Simulation summary

According to r2SCAN, a substitutional Rh impurity at the Co site (RhCo) in Mo2Ir3Co3 (P-6m2) (1 of 9 replaced) has a lattice constant a of 5.378 Å, a lattice constant c of 4.268 Å, a mean distance from the doped site to its 12 nearest neighbours of 2.685 Å and a change in volume per atom of 0.908 %.
According to PBEsol, a (10-10) film of ScZr2N3 (about 11 Å thick ({211} on the underlying cubic axes)) has a lattice constant a of 3.200 Å, a lattice constant b of 7.829 Å, a mean distance to the nearest neighbour of 2.138 Å and a height between the outermost atoms of 9.853 Å.
At the r2SCAN level, a substitutional Al impurity at the Cd site (AlCd) in Ag2CdSnSe4 (Pm) (1 of 4 replaced) shows a lattice constant a of 6.985 Å, a lattice constant b of 4.286 Å, a lattice constant c of 7.455 Å, a mean distance from the doped site to its 4 nearest neighbours of 2.411 Å and a change in volume per atom of -1.350 %.
According to r2SCAN, a substitutional Sb impurity at the S site (SbS) in Mg4STe3 (Pmn2_1) (1 of 4 replaced) has a lattice constant a of 8.995 Å, a lattice constant b of 7.714 Å, a lattice constant c of 7.251 Å, a mean distance from the doped site to its 4 nearest neighbours of 2.784 Å and a change in volume per atom of 2.634 %.
At the PBEsol level, AgNb3O8 (Cm) shows a lattice constant a of 13.03 Å, a lattice constant b of 3.824 Å and a lattice constant c of 7.244 Å.
At the r2SCAN level, a substitutional Cd impurity at the Ru site (CdRu) in L12 NbRu3 (Pm-3m) (1 of 24 replaced) shows a lattice constant a of 3.884 Å, a mean distance from the doped site to its 12 nearest neighbours of 2.810 Å and a change in volume per atom of 0.981 %.
At the r2SCAN level, Ti5GeSi2 (Fmmm) shows a lattice constant a of 9.293 Å, a lattice constant b of 9.294 Å and a lattice constant c of 11.48 Å.
At the r2SCAN level, RhGaSb (F-43m) shows a lattice constant a of 6.125 Å, a density of 8.509 g/cm³, a mean distance to the nearest neighbour of 2.652 Å and a shortest distance between two atoms of 2.652 Å.
According to r2SCAN+D3(BJ), In3Ga5Se8 (P3m1) has a lattice constant a of 3.848 Å and a lattice constant c of 32.86 Å.
At the r2SCAN level, Ir substituting for Ru (next to 1 Ag, 7 Al, 2 Co and 4 Ru) in Ru3CoAgAl5 (Cm) (1 in 9) shows a lattice constant a of 14.51 Å, a lattice constant b of 3.097 Å, a lattice constant c of 6.355 Å, a mean distance from the doped site to its 14 nearest neighbours of 2.806 Å and a change in volume per atom of 0.158 %.
At the r2SCAN+D3(BJ) level, Hf4S4Se3Te (P3m1) shows a lattice constant a of 3.710 Å and a lattice constant c of 24.55 Å.
According to r2SCAN+rVV10, TaW3S2Se6 (Pmm2) has a lattice constant a of 3.309 Å, a lattice constant b of 12.85 Å and a lattice constant c of 5.734 Å.
According to r2SCAN, Se substituting for Bi in IrAgBi2O8 (P2/m) (1 in 4) has a lattice constant a of 4.734 Å, a lattice constant b of 6.888 Å, a lattice constant c of 4.836 Å, a mean distance from the doped site to its 6 nearest neighbours of 2.112 Å and a change in volume per atom of -0.548 %.
At the r2SCAN level, a substitutional Cd impurity at the Ga site (CdGa) in LaPdGaAl (R3m) (1 of 8 replaced) shows a lattice constant a of 4.289 Å, a lattice constant c of 16.55 Å, a mean distance from the doped site to its 6 nearest neighbours of 2.798 Å and a change in volume per atom of 1.017 %.
At the r2SCAN level, a substitutional Cr impurity at the Mn site (CrMn) in manganous sulfide (I-4m2) (1 of 16 replaced) shows a lattice constant a of 3.929 Å, a lattice constant c of 5.498 Å, a mean distance from the doped site to its 4 nearest neighbours of 2.385 Å and a change in volume per atom of -0.344 %.
At the r2SCAN level, Sn substituting for In in Ba3InO (R-3m) (1 in 7) shows a lattice constant a of 7.776 Å, a lattice constant c of 9.530 Å, a mean distance from the doped site to its 12 nearest neighbours of 3.868 Å and a change in volume per atom of -0.225 %.
At the r2SCAN+D3(BJ) level, HfAt4 (P-1) shows a lattice constant a of 7.293 Å, a lattice constant b of 8.225 Å and a lattice constant c of 8.225 Å.
At the r2SCAN+D3(BJ) level, Hf2Zr3Se7Te3 (Cm) shows a lattice constant a of 23.60 Å, a lattice constant b of 3.837 Å, a lattice constant c of 9.269 Å, a density of 6.368 g/cm³, a mean distance to the nearest neighbour of 2.711 Å and a β of the conventional cell of 103.3 °.
Experiment gives Zn3Mo2O9 (P21/m) a = 7.757, b = 7.132, c = 8.37 Å (diffraction, on the paper's own axes). At the HSE06 level, Zn3Mo2O9 (P2_1/m) shows a lattice constant a of 7.837 Å, a lattice constant b of 7.132 Å and a lattice constant c of 8.466 Å.
According to r2SCAN, Ge3Si2 (C2/c) has a lattice constant a of 5.577 Å, a lattice constant b of 27.81 Å and a lattice constant c of 3.944 Å.
At the r2SCAN level, a substitutional Mn impurity at the Ti site (MnTi) in geikielite (magnesium titanium trioxide) (R-3) (1 of 14 replaced) shows a lattice constant a of 5.045 Å, a lattice constant c of 13.86 Å, a mean distance from the doped site to its 6 nearest neighbours of 1.921 Å and a change in volume per atom of -0.452 %.
According to r2SCAN, Zn substituting for W in HfWSi (Pnma) (1 in 8) has a lattice constant a of 6.853 Å, a lattice constant b of 3.545 Å, a lattice constant c of 8.112 Å, a mean distance from the doped site to its 6 nearest neighbours of 2.644 Å and a change in volume per atom of -0.099 %.
According to r2SCAN, SrZn3Ga2 (P6/mmm) has a lattice constant a of 5.675 Å and a lattice constant c of 4.129 Å.
At the r2SCAN level, a substitutional Br impurity at the Se site (BrSe) in Th3P4-type La3Se4 (1 of 16 replaced) shows a lattice constant a of 9.127 Å, a mean distance from the doped site to its 9 nearest neighbours of 3.369 Å and a change in volume per atom of 0.696 %.